Simulation summary

Crystal & Symmetry & observed & Functional & Volume per atom [A^3/atom] \\
\hline
RbBSe3 & P21/c, monoclinic & volume = 26.77 Å³/atom (diffraction) & r2SCAN+rVV10 & 26.4 \\
Sn(AsO4)F & Pnma, orthorhombic & - & r2SCAN meta-GGA & 13.9 \\
BaZn & Pm-3m, cubic & - & r2SCAN meta-GGA & 34.0 \\
K2MgF4 & I4/mmm, tetragonal & - & r2SCAN meta-GGA & 14.7 \\
YCr(BO3)2 & R-3, rhombohedral & - & r2SCAN+U & 10.2 \\
Cs3B6H12S4Br & P63mc & - & r2SCAN meta-GGA & 16.0 \\
BaY2CoO5 & Pnma & volume = 13.78 Å³/atom (diffraction) & r2SCAN+U & 13.8 \\
BiInSe2 & C2/m, monoclinic & - & r2SCAN+rVV10 & 30.1 \\
Ca2Si5N8 & Cc, monoclinic & - & r2SCAN meta-GGA & 12.0 \\
Sr2NiN2 & I4/mmm, tetragonal & - & r2SCAN meta-GGA & 18.1 \\
CuMo2SbO8 & C2/c, monoclinic & volume = 12.21 Å³/atom (diffraction) & r2SCAN meta-GGA & 12.2 \\
ThCr2Si2-type SrRh2As2 & - & - & r2SCAN meta-GGA & 19.9 \\
CaLaCrMoO6 & Pc, monoclinic & - & r2SCAN+U & 12.0 \\
CdI2-type platinum(IV) oxide & - & - & r2SCAN+rVV10 & 11.3 \\
RbScCr2O8 & C2/m, monoclinic & - & r2SCAN meta-GGA & 17.1 \\
FePdSbO6 & P-31c, trigonal & - & r2SCAN+U & 10.9 \\
MnTiO4 & P21/c, monoclinic & - & r2SCAN+U & 9.9 \\
TiWO4 & Cmmm & - & r2SCAN+U & 11.0 \\
vanadium dioxide & P-1, triclinic & VO2 (P21/c): volume = 9.84 Å³/atom (diffraction) & r2SCAN+U & 11.2 \\
RhAsP & P21/c, monoclinic & - & r2SCAN meta-GGA & 16.3 \\
AgRuTeO6 & P-31c & - & r2SCAN meta-GGA & 13.0 \\
Sc11Nb3O24 & P1, triclinic & - & r2SCAN meta-GGA & 11.4 \\
CuGaOS & P21/c, monoclinic & - & r2SCAN meta-GGA & 16.8 \\
Al3AsSe3 & Cm, monoclinic & - & r2SCAN+rVV10 & 24.2 \\
ZnMnF4 & P21/c & - & r2SCAN+U & 12.3 \\
Sc2AsTe & P63/mmc, hexagonal & - & r2SCAN meta-GGA & 22.8 \\
cubic perovskite cesium strontium fluoride & - & - & r2SCAN meta-GGA & 21.6 \\
Cu2ZnIn2S5 & Cm, monoclinic & - & r2SCAN meta-GGA & 20.9 \\
BaPtGeO6 & P312, trigonal & - & r2SCAN meta-GGA & 14.7 \\
MgMnTeO6 & P312 & - & r2SCAN+U & 10.8 \\
FeAlO(PO4) & P21/c & - & r2SCAN+U & 12.8 \\
ordered GaAl2O5 & Pnnm, orthorhombic & - & r2SCAN meta-GGA & 12.0 \\